Sb₂YZr in R3̄m
functional: hybrid DFT (HSE06)
calculated band gap Eg: 0.00 eV

Ir₃Pt in R3̄m
functional: hybrid DFT (HSE06)
calculated band gap Eg: 0.00 eV

SnPbS4 in I422
functional: DFT (PBEsol)
calculated band gap Eg: 0.00 eV

CoCr₃Nb₂ in R3̄m
functional: hybrid DFT (HSE06)
calculated band gap Eg: 0.00 eV

ordered Al₀.₂₅In₀.₇₅P in P4̄3m, under uniaxial strain of -1% in the [111] direction
functional: WC
calculated band gap Eg: 1.07 eV
experimental value: Al0.25In0.75P (alloy, P63mc): band gap 2.05 eV (nanostructure, 300 K, cathodoluminescence)

CdHgO2 in R-3m
functional: TASK
calculated band gap Eg: 1.40 eV

GeNbRh in F4̄3m, under uniaxial strain of +1% in the [110] direction
functional: revM11
calculated band gap Eg: 5.79 eV

BaSrYAsO6 in F-43m
functional: QSGW
calculated band gap Eg: 7.12 eV